Benchmark for ZnIn2S4 (Fd-3m)

### Volume
| source | value | notes |
|---|---|---|
| expt. | 21.21 Å³/atom | diffraction |
| DFT-LDA | 20.64 Å³/atom | calculated |
| PET-OMAD-S (machine-learned potential) | 21.16 Å³/atom | calculated |

### Lattice constant a
| source | value | notes |
|---|---|---|
| expt. | 10.59 Å | spinel, prepared at 40 kbar and 670 K, quenched |
| expt. | 10.622 Å | - |
| DFT-LDA | 10.49 Å | calculated |

### Density
| source | value | notes |
|---|---|---|
| expt. | 4.74 g/cm³ | spinel, prepared at 40 kbar and 670 K, quenched |
| DFT-LDA | 4.865 g/cm³ | calculated |

### Band gap
| source | value | notes |
|---|---|---|
| expt. | 2.4 eV | spinel, 80 K, photoluminescence and resonant Raman |
| expt. | 2.0 eV | powder, UV-vis absorption edge |
| HSE06@PBE | 2.52 eV | calculated |
| DFT (PBE) | 1.65 eV | calculated |
| DFT-LDA | 1.31 eV | calculated |